When Th(NO3)2(OH)2·2H2O (C2/c) is measured, the volume is 9.71 Å³/atom (110 K, diffraction).
Q: What does hybrid DFT (HSE06) give for Th(NO3)2(OH)2·2H2O (C2/c)?
A: The mean atomic volume is 10 Å³/atom.

In experiments on FeAlO3 (Pna21), the volume is 9.82 Å³/atom (30 K, diffraction).
Task: estimate the r²SCAN+U result for FeAlO3 (R-3).
Answer: mean atomic volume 9 Å³/atom